Calculated properties

Ca1 Cu1 In5 (No. 123)
functional: r2SCAN+SOC
D(E) averaged from about 0.2 eV below to about 0.2 eV above EF: 0.384 states/eV per atom

C2 N1 Ti3 (No. 164), +2.4% uniaxial strain along [1-100], other dimensions held
functional: DFT-PBEsol
D(E) averaged from about 0.2 eV below to about 0.2 eV above EF: 0.241 states/eV per atom
strain energy: 9.233 meV/atom
stress along the uniaxial loading direction (positive for tension): 12.42 GPa

A15 Cr3Ge, -1% biaxial strain in the (001) plane
functional: DFT-PBEsol
D(E) averaged from about 0.2 eV below to about 0.2 eV above EF: 0.737 states/eV per atom
strain energy: 3.932 meV/atom
mean in-plane stress σ∥ (positive = tensile): -5.582 GPa

C3 Mo2 Nb3 Ti1 (No. 156)
functional: DFT (r2SCAN)
D(E) averaged from about 0.2 eV below to about 0.2 eV above EF: 0.509 states/eV per atom

Ba1 O4 Pt1 Rb2 (No. 119), on the lattice of K2BaPtO4
functional: r2SCAN+D3(BJ)-ATM
D(E) averaged from about 0.2 eV below to about 0.2 eV above EF: 1.207 states/eV per atom

Nb2 Si6 Ti1 (No. 21)
functional: DFT (LDA)
D(E) averaged from about 0.2 eV below to about 0.2 eV above EF: 0.259 states/eV per atom

Cr2 Fe1 S4 (No. 12), -1.6% biaxial strain in the (001) plane
functional: DFT (LDA)
D(E) averaged from about 0.2 eV below to about 0.2 eV above EF: 0.695 states/eV per atom

As2 Cr3 O2 Sr2 (No. 119), -1% biaxial strain in the (001) plane
functional: hybrid DFT (HSE06)
D(E) averaged from about 0.2 eV below to about 0.2 eV above EF: 0.259 states/eV per atom
spin polarization around the Fermi energy: 29.73 %
largest local magnetic moment (spin contribution): 3.639 Bohr magnetons
strain energy: 1.978 meV/atom
mean in-plane stress σ∥ (positive = tensile): -1.825 GPa
observed: unstrained As2 Cr3 O2 Sr2 (I4/mmm): ordered moment 3.1 μB (for Cr, 4 K, neutron powder diffraction)

Mo1 Ru1 Ti1 V1 (No. 216)
functional: DFT (r2SCAN)
D(E) averaged from about 0.2 eV below to about 0.2 eV above EF: 0.730 states/eV per atom
average Fermi velocity: 4.372 10⁵ m/s
direction-averaged Drude plasma frequency: 6.045 eV
bulk resistivity × MFP, directional mean: 7.102 10⁻¹⁶ Ω m²

V4WRu (P4/mmm)
functional: DFT (r2SCAN)
D(E) averaged from about 0.2 eV below to about 0.2 eV above EF: 0.597 states/eV per atom
direction-averaged Drude plasma frequency: 5.754 eV
intraband plasma energy for polarisation parallel to the basal plane: 6.192 eV
ħω_p,c: 4.758 eV
bulk resistivity × MFP, directional mean: 9.151 10⁻¹⁶ Ω m²
product of resistivity and electron mean free path in the ab plane: 7.853 10⁻¹⁶ Ω m²

Ge1 Ti1 Zr1 (No. 139)
functional: DFT-PBEsol
D(E) averaged from about 0.2 eV below to about 0.2 eV above EF: 0.630 states/eV per atom
G_VRH: 52.47 GPa
Young's modulus (Voigt–Reuss–Hill average): 137.9 GPa
second-order elastic constant C11: 160.1 GPa
second-order elastic constant C12: 126.0 GPa
second-order elastic constant C13: 67.92 GPa

Ni2AuGa (Fm-3m)
functional: GAM
D(E) averaged from about 0.2 eV below to about 0.2 eV above EF: 0.606 states/eV per atom
average Fermi velocity: 5.141 10⁵ m/s

Bi1 O3 Ti1 (No. 167)
functional: DFT (r2SCAN)
D(E) averaged from about 0.2 eV below to about 0.2 eV above EF: 0.391 states/eV per atom

PdAuAgIn (I-4m2)
functional: DFT (r2SCAN)
D(E) averaged from about 0.2 eV below to about 0.2 eV above EF: 0.352 states/eV per atom
average Fermi velocity: 10.32 10⁵ m/s

In1 Ti2 (No. 63)
functional: HSEsol
D(E) averaged from about 0.2 eV below to about 0.2 eV above EF: 0.500 states/eV per atom

Ag1 Cu1 Ti1 (No. 107), on the lattice of ZrAgCu
functional: BEEF-vdW
D(E) averaged from about 0.2 eV below to about 0.2 eV above EF: 0.656 states/eV per atom
average Fermi velocity: 2.756 10⁵ m/s
spin polarization around the Fermi energy: 34.52 %
largest local magnetic moment (spin contribution): 0.492 Bohr magnetons

Al3 Rh1 Sc3 Si2 (No. 189)
functional: optB88-vdW
D(E) averaged from about 0.2 eV below to about 0.2 eV above EF: 0.345 states/eV per atom

Pt2CuAl (P4/mmm)
functional: DFT-PBEsol
D(E) averaged from about 0.2 eV below to about 0.2 eV above EF: 0.187 states/eV per atom
average Fermi velocity: 6.102 10⁵ m/s
direction-averaged Drude plasma frequency: 4.098 eV
intraband plasma energy for polarisation parallel to the basal plane: 3.667 eV
ħω_p,c: 4.846 eV
bulk resistivity × MFP, directional mean: 20.91 10⁻¹⁶ Ω m²

MnIrCoGe (F-43m)
functional: DFT-PBEsol
D(E) averaged from about 0.2 eV below to about 0.2 eV above EF: 0.270 states/eV per atom
average Fermi velocity: 5.649 10⁵ m/s
spin polarization around the Fermi energy: 97.14 %
G_VRH: 74.14 GPa
Young's modulus (Voigt–Reuss–Hill average): 201.3 GPa
second-order elastic constant C11: 290.4 GPa

Si1 Y2 (No. 166)
functional: mBEEF
D(E) averaged from about 0.2 eV below to about 0.2 eV above EF: 0.780 states/eV per atom
average Fermi velocity: 2.607 10⁵ m/s

Zr3Pt2LiZn3 (P-62m)
functional: r2SCAN+SOC
D(E) averaged from about 0.2 eV below to about 0.2 eV above EF: 0.521 states/eV per atom

Cs1 F6 K1 Sb1 (No. 156)
functional: DFT (LDA)
D(E) averaged from about 0.2 eV below to about 0.2 eV above EF: 0.444 states/eV per atom

Pd1 Sn1 Y2 (No. 38), on the lattice of Y2PdGe
functional: DFT (r2SCAN)
D(E) averaged from about 0.2 eV below to about 0.2 eV above EF: 0.483 states/eV per atom
average Fermi velocity: 3.637 10⁵ m/s
direction-averaged Drude plasma frequency: 2.855 eV
bulk resistivity × MFP, directional mean: 25.95 10⁻¹⁶ Ω m²

Cu1 Hf1 Pd2 (No. 139)
functional: HISS
D(E) averaged from about 0.2 eV below to about 0.2 eV above EF: 0.307 states/eV per atom
average Fermi velocity: 6.681 10⁵ m/s